Simulation summary

wurtzite CdSe [P63mc], at 2 GPa by HSE06@PBE → theoretical minimum vertical band gap 1.470 eV [experiment: CdSe (hexagonal, P63mc) at ambient pressure: band gap 1.74 eV]
Ni₂PdPtSi₄ [Pm, No. 6] by DFT (LDA) (remark: doubtful: it includes the strain energy of another functional's geometry) → formation enthalpy -0.60 eV per atom
GaBNSb [P3m1, No. 156] by DFT-PBE → mean density of states in a window of roughly ±0.2 eV centred on EF 0.128 states/eV per atom
Ga₂TeS [R3̄m, No. 166] by DFT-PBEsol (remark: without LO-TO splitting) → maximum zone-center phonon frequency (no LO-TO splitting) 164 cm-1
LuLi₂Cl₅ [I4/m, No. 87], -1.5% [110] uniaxial strain by HSE06@PBE → theoretical bandgap energy 6.37 eV
GeBiSb₃Te₇ [P3m1, No. 156], -2.4% (0001) biaxial strain by HSE06@PBE → theoretical bandgap energy 0.31 eV
W₃TaS₇Se [P3m1, No. 156], -3% (0001) biaxial strain by PBE+D3(BJ) → V/N 17.1 Å^3/atom
VWS₂Te₂ [P3m1, No. 156] by PBE+D3(BJ) → formation enthalpy -0.56 eV per atom
FeS [P6₃/mmc, No. 194] by WC (remark: doubtful) → net spin moment 0.09 μB/atom
PtS2, sheet by DFT-PBE (remark: doubtful) → mh* (harmonic average over directions) 0.811 m0
GeSe, sheet by HSE06@PBE → electron affinity (EA) 3.14 eV
Ga2AlN2As [P3m1] by DFT-PBE → mean density of states in a window of roughly ±0.2 eV centred on EF 0.154 states/eV per atom
Pt2Ni2SiGe3 [Pm], +0.5% uniaxial strain along [001] by DFT-PBE → mean density of states in a window of roughly ±0.2 eV centred on EF 0.397 states/eV per atom, strain energy per atom 0.190 meV/atom, axial stress under uniaxial loading (tensile positive) 0.595 GPa
MgGeN₂ [R3̄m, No. 166] by DFT (LDA) → V/N 9.2 Å^3/atom
KInSe2 [I-42d], +2% biaxial strain in the (001) plane, other dimensions held by DFT-PBE → theoretical bandgap energy 1.29 eV [experiment: KInSe2 (C2/c): optical gap 2.71 eV (at an unstated temperature, from a Tauc plot of absorption, on a film)]
CoRuSi₂ [P2₁, No. 4], -2% (001) biaxial strain by DFT-PBEsol → highest spin magnetic moment among all atomic sites 0.000 μB, strain energy per atom 9.936 meV/atom, average in-plane stress (tensile positive) -7.107 GPa